First-principles data

MnFe<sub>2</sub>Ga (space group I4/mmm), +1.5% biaxial strain in the (001) plane | DFT (PBEsol) | lattice parameter a 3.969 Å | cell parameter along the c axis 5.690 Å | ρ 8.760 g/cc | average nearest-neighbour interatomic distance 2.442 Å | shortest Fe–neighbor distance in the first coordination shell 2.442 Å | maximum distance from Fe to its first-shell neighbors 2.442 Å
Cr<sub>2</sub>SbCl (space group R-3m) | DFT (PBEsol) | ρ 5.388 g/cc | average nearest-neighbour interatomic distance 2.714 Å | lattice parameter a 3.773 Å | cell parameter along the c axis 19.59 Å | mean Cr-site bond distance (CN = 6) 2.722 Å
Fe<sub>2</sub>PtNi (space group Pmmm) | EAM (force field) | lowest optical phonon frequency at Γ (imaginary shown as negative) 93.07 cm⁻¹
VNb<sub>3</sub>N<sub>4</sub> (space group R-3m), at 5 GPa | PET-OMat-S (machine-learned potential) | mean atomic volume 10.3 Å3/atom
Pb<sub>2</sub>CGe (space group P6<sub>3</sub>mc) | PBE+D3(BJ) | mean atomic volume 25.5 Å3/atom
pyrochroite MnH₂O₂ | r²SCAN+rVV10 (remark: not the ground state) | mean atomic volume 8.6 Å3/atom; vs lab value: volume 8.20 Å³/atom (300 K, diffraction)
ScLuO<sub>3</sub> (space group P-3m1) | DFT (PBE) (remark: doubtful: it includes the strain energy of another functional's geometry) | enthalpy of formation -3.37 eV atom⁻¹
Ti<sub>2</sub>TaAg<sub>3</sub> (space group P4/mmm) | SevenNet-l3i5 (machine-learned potential) | bulk modulus K 136 GPa
PbSnO<sub>2</sub> (space group P4mm) | DFT (PBE) | theoretical electronic band gap 0.69 eV
YGa<sub>5</sub>N<sub>6</sub> (space group P-3m1) | WC (remark: doubtful: it includes the strain energy of another functional's geometry) | enthalpy of formation -0.36 eV atom⁻¹
SiGe (space group P-3m1) | RPBE | mean atomic volume 22.6 Å3/atom
LaCuPb (space group P6<sub>3</sub>/mmc) | rev-vdW-DF2 (remark: doubtful: it includes the strain energy of another functional's geometry) | enthalpy of formation -0.42 eV atom⁻¹
Fe2OF3 (space group Cmcm), +0.5% biaxial strain in the (001) plane | LDA+U (remark: not the ground state; doubtful) | DOS within ~0.4 eV of E<sub>F</sub> 0.317 states/eV per atom | spin polarization near E<sub>F</sub> -100 %
ilmenite NaSbO3 (space group R-3), +1% biaxial strain in the (0001) plane, other dimensions held | DFT (PBEsol) | lowest optical phonon frequency at Γ (imaginary shown as negative) 148.5 cm⁻¹ | mean electronic dielectric constant ε<sub>∞</sub> 3.341 | zero-frequency electronic refractive index (directional average) 1.828 | Δn (n<sub>e</sub> − n<sub>o</sub>) -0.239; vs lab value: unstrained NaSbO3 (R-3): refractive index 1.75 (powder, commercial grade, about 95% pure), size of the birefringence 0.21 (at 589 nm, optically negative, rotary compensator)
Cu<sub>3</sub>PBi (space group Pmm2) | PET-OMat-S (machine-learned potential) (remark: without LO-TO splitting) | maximum zone-center phonon frequency (no LO-TO splitting) 363 cm⁻¹
In<sub>4</sub>P<sub>3</sub>As (space group Pm) | GFN1-xTB (tight binding) | G<sub>Hill</sub> 22.39 GPa | VRH Young's modulus 60.14 GPa | ν<sub>VRH</sub> 0.343 | empirically estimated Vickers hardness 3.381 GPa | polycrystalline longitudinal sound velocity 4.405 km/s | transverse elastic wave velocity in the polycrystal 2.153 km/s
Hf<sub>5</sub>ZrN<sub>6</sub> (space group P4/mmm) | DFT (PBEsol) | ρ 12.96 g/cc | average nearest-neighbour interatomic distance 2.243 Å | lattice parameter a 3.178 Å | cell parameter along the c axis 13.54 Å | mean Zr-site bond distance (CN = 6) 2.262 Å
NbMoS<sub>4</sub> (space group Cm), on the lattice of NbMoSe4 | r²SCAN+rVV10 | DOS within ~0.2 eV of E<sub>F</sub> 0.371 states/eV per atom
TlGaTe<sub>2</sub>, 2D form, -1.5% uniaxial strain in its plane, at right angles to a shortest lattice vector | PET-OMat-S+D3(BJ) (machine-learned potential) | strain energy 1.129 meV/atom | 2D uniaxial stress σ (positive in tension) -0.617 N/m
8H-ZnS (space group P6<sub>3</sub>mc) | r2SCAN meta-GGA | conduction-band effective mass 0.20 mₑ; vs lab value: ZnS (F-43m): electron mass 0.2 m_e (infrared cyclotron resonance in pulsed fields)
Ba<sub>3</sub>Cd<sub>2</sub>As<sub>4</sub> (space group C2/m), -0.5% biaxial strain in the (100) plane | CHGNet 0.3.0+D3(BJ) (machine-learned potential) | mean atomic volume 29.0 Å3/atom; vs lab value: unstrained Ba3Cd2As4 (C2/m): volume 29.56 Å³/atom (296 K, diffraction)
PbAsSe, 2D form | r2SCAN meta-GGA | average nearest-neighbour interatomic distance 2.550 Å | thickness excluding van der Waals radii 3.718 Å | lattice parameter a 5.503 Å | cell length b 11.47 Å | mean Pb-site bond distance (CN = 4) 2.710 Å
Sc<sub>2</sub>Si<sub>2</sub>O<sub>7</sub> (space group C2/m), on the lattice of Er2Si2O7 | DFT (PBEsol) | G<sub>Hill</sub> 51.74 GPa | VRH Young's modulus 132.4 GPa | ν<sub>VRH</sub> 0.280 | polycrystalline longitudinal sound velocity 7.458 km/s | transverse elastic wave velocity in the polycrystal 4.124 km/s; vs lab value: unstrained Sc2Si2O7 (beta (type C), C2/m): Young's modulus 229 GPa (ceramic, 300 K, nanoindentation)
TiSiN (space group I-4m2) | PET-MAD-S 1.6 (machine-learned potential) (remark: without LO-TO splitting) | maximum zone-center phonon frequency (no LO-TO splitting) 658 cm⁻¹
Cd2SSe (space group P3m1), P3m1 order with 38% unlike pairs | Stillinger-Weber (force field) | total energy minus that of the P3m1 configuration in which 25% of pairs are unlike 0.002 meV/atom
In<sub>3</sub>As<sub>2</sub>Sb (space group Imm2), -3% uniaxial strain along [100] | MACE-MPA-0 (machine-learned potential) | mean atomic volume 31.4 Å3/atom
Rb<sub>2</sub>Cs<sub>2</sub>Se<sub>3</sub>S<sub>3</sub> (space group Cm) | DFT (PBE) | ρ 3.518 g/cc | average nearest-neighbour interatomic distance 2.741 Å | lattice parameter a 10.98 Å | cell length b 7.964 Å | cell parameter along the c axis 8.310 Å | interaxial angle β in the conventional cell 90.10 deg
Cs₂LiSbI₆ (space group P4/mmm) | PET-OMat-S (machine-learned potential) | G<sub>Hill</sub> 5.43 GPa | VRH Young's modulus 14.07 GPa | elastic stiffness constant C<sub>11</sub> 33.93 GPa | elastic stiffness constant C<sub>12</sub> 6.20 GPa | elastic stiffness constant C<sub>13</sub> 5.20 GPa | elastic stiffness constant C<sub>33</sub> 13.12 GPa
Li<sub>2</sub>IrIn (space group F-43m) | DFT (PBEsol) (remark: doubtful) | ρ 8.779 g/cc
VHf<sub>2</sub>IrO<sub>8</sub> (space group Imm2), at 10 GPa | r2SCAN meta-GGA (remark: doubtful) | cell parameter along the c axis 6.066 Å
Al7P3As4 (space group C2), +2% biaxial strain in the (001) plane | GFN1-xTB (tight binding) | mean atomic volume 21.9 Å3/atom
Pb<sub>2</sub>TiSnO<sub>6</sub> (space group Amm2) | PBEsol+U (remark: doubtful) | hole conductivity effective mass (directional harmonic mean) 0.690 mₑ